First-principles data

According to SevenNet-0+D3(BJ) (machine-learned potential), sodium niobate [R3c] has a shear modulus (Hill average) of 43.88 GPa, a Young's modulus (Hill average) of 116.3 GPa, an elastic constant C11 of 193.7 GPa, an elastic constant C12 of 78.11 GPa, an elastic constant C13 of 70.87 GPa and an elastic constant C33 of 175.4 GPa.

At the MACE-MPA-0 (machine-learned potential) level, MnFe2Co [P3m1] (remark: without LO-TO splitting) shows a highest zone-center phonon frequency of 195 cm⁻¹.

As measured, unstrained CrO3 (Ama2) has an optical gap of 2.0 eV (crystalline). At the LDA level, chromium trioxide [Ama2] (uniaxial strain ε = +1.5% along [001]) shows a calculated smallest direct gap of 1.876 eV.

According to r²SCAN, HfN7Nb4Ta2 [C2/m] has a density of states within about 0.4 eV of the Fermi level of 0.310 states/eV per atom.

According to MACE-MPA-0 (machine-learned potential), IrOS [Cmmm] has a formation energy of -0.44 eV per atom.

In the lab, TiO2 (P42/mnm) shows a volume of 10.38 Å³/atom (diffraction). According to GFN1-xTB (tight binding), TiO2 [P3121] has a volume of 17.0 Å³ per atom.

In the lab, AlGaO3 (alloy, R-3c) shows a band gap of 6.45 eV (film, XPS energy-loss onset). According to HSE06, AlGaO3 [R3c] (uniaxial strain ε = +0.5% along [1-100]) has a calculated smallest direct gap of 5.836 eV.

At the PET-OMat-S (machine-learned potential) level, AsPtSr [P63/mmc] ([1-100] axis strained by -3.6%, remaining dimensions unchanged) shows an energy relative to the unstrained cell of 14.05 meV/atom and a uniaxial stress, positive in tension of -5.278 GPa.

According to CHGNet 0.3.0 (machine-learned potential), SnSi7 [Amm2] (+1% biaxial strain in the (001) plane) has an energy relative to the unstrained cell of 0.791 meV/atom and a mean in-plane stress, positive in tension of 0.601 GPa.

At the LDA level, ordered Sr0.5Ba0.5HfO3 [P4/mmm] (uniaxial strain ε = -1% along [110]) shows a volume of 13.6 Å³ per atom.

At the HSE06 level, BaIO2P [Cmcm] shows a calculated band gap of 2.95 eV.

At the SCAN level, Ba2O6SnTi [P4/mmm] (-2% (110) biaxial strain) (remark: doubtful) shows a hole mass (harmonic mean over directions) of 1.159 m_e.

At the r²SCAN level, ordered Hf0.75Ti0.25N [R-3m] (+1% (0001) biaxial strain) shows a volume of 11.2 Å³ per atom.

According to PET-OMat-S (machine-learned potential), Ru2RhAl3 [Pmmm] has a volume of 13.5 Å³ per atom.

Measurements on unstrained Cl2Co2O5Sr3 (I4/mmm) find a volume of 15.06 Å³/atom (diffraction). At the MACE-MPA-0 (machine-learned potential) level, Cl2Co2O5Sr3 [I4/mmm] (-1% (001) biaxial strain) shows a volume of 16.5 Å³ per atom.

At the PET-OMAD-S (machine-learned potential) level, HgBiAlTe4 [I-4] shows an elastic constant C44 of 3.47 GPa.

In the lab, HfSiO4 (zircon type (hafnon), I41/amd) shows a density of 6.95 g/cm³ (synthetic). According to PBEsol, hafnium silicate [Cmmm] has a lattice constant a of 6.329 Å, a lattice constant b of 6.501 Å, a lattice constant c of 2.945 Å, a density of 7.414 g/cm³, a mean distance to the nearest neighbour of 1.848 Å and a shortest distance from Si to its first shell of neighbours of 1.768 Å.

According to GLLB-SC, BrKO3 [R3m] has a calculated band gap of 6.11 eV.

In experiments on BN (hexagonal (layered), P63/mmc), the smallest direct gap is 6.42 eV (film, 300 K, photocurrent excitation spectroscopy). According to PBE, h-boron nitride (-1% (0001) biaxial strain) has a calculated smallest direct gap of 3.538 eV.

According to PBE, GeO6SiZr [P2] (external pressure of 10 GPa) has a lattice constant a of 5.081 Å, a lattice constant b of 6.181 Å, a lattice constant c of 5.456 Å, a density of 3.190 g/cm³, a mean distance to the nearest neighbour of 1.676 Å and a shortest distance from Ge to its first shell of neighbours of 1.714 Å.

Experimentally, unstrained Si3N4 (P31c) has an optical gap of 5.6 eV (powder, diffuse reflectance edge). According to PBE, α-silicon nitride (+2.4% (0001) biaxial strain) has a calculated band gap of 4.17 eV.

According to GFN1-xTB (tight binding), Bi5SbSe4Te5 [Cm] has a lowest optical phonon at the zone centre (negative if imaginary) of 28.07 cm⁻¹.

According to LDA, beta-magnesium chloride (+1.5% (0001) biaxial strain) has a hole mass (harmonic mean over directions) of 1.018 m_e, an energy relative to the unstrained cell of 2.232 meV/atom and a mean in-plane stress, positive in tension of 1.302 GPa.

According to PBE, Zr2PtNiSn2 [R3m] (-1.5% uniaxial strain along [1-100]) has a hole mass (harmonic mean over directions) of 0.569 m_e, an energy relative to the unstrained cell of 2.470 meV/atom and a uniaxial stress, positive in tension of -2.553 GPa.

At the MACE-MPA-0 (machine-learned potential) level, RhCo2 [P-3m1] shows a formation energy of 0.08 eV per atom.

At the MACE-MPA-0 (machine-learned potential) level, Cd4HgSe5 [I-4] shows a bulk modulus of 39 GPa.

At the TASK level, Ag2LiScCl6 [Fm-3m] (at 1.5 GPa) shows a mean electron effective mass of 0.46 electron masses.

At the PBEsol level, BiCdFeSr [I4/mmm] shows a volume of 25.8 Å³ per atom.

At the HSE06 level, GeLi6S8W [P-42m] (remark: doubtful: the step to a band edge, which was taken from another method's bands, may not hold here) shows a calculated band gap of 0.48 eV.

At the rigid-ion Morse (force field) level, ilmenite-type zinc metastannate [R-3] (+1.5% biaxial strain in (0001), no Poisson relaxation) (remark: without LO-TO splitting) shows a highest zone-center phonon frequency of 732 cm⁻¹.

According to rVV10, ottemannite tin sesquisulfide (+3% biaxial strain in (010), no Poisson relaxation) (remark: without LO-TO splitting) has a highest zone-center phonon frequency of 286 cm⁻¹.

According to MACE-MPA-0 (machine-learned potential), zirconium diphosphide [Pnma] (uniaxial strain ε = +1% along [010]) has an energy relative to the unstrained cell of 1.023 meV/atom and a uniaxial stress, positive in tension of 2.030 GPa.